Benchmark for NdNi2Si2 (I4/mmm)

Lattice constant a
- calculated, PBEsol: 3.965 Å
- measured: 4.022 Å (diffraction)
- measured: 4.028 Å (diffraction)
- measured: 4.019 Å (diffraction)

Lattice constant c
- calculated, PBEsol: 9.606 Å
- measured: 9.598 Å (diffraction)
- measured: 9.603 Å (diffraction)

Volume
- calculated, r2SCAN: 15.61 Å³/atom
- calculated, r²SCAN+rVV10: 15.47 Å³/atom
- calculated, PBEsol: 15.1 Å³/atom
- calculated, PBE: 15.85 Å³/atom
- calculated, PET-OMat-S (machine-learned potential): 15.76 Å³/atom
- measured: 15.58 Å³/atom (diffraction)
- measured: 15.53 Å³/atom (diffraction)
- measured: 15.47 Å³/atom (diffraction)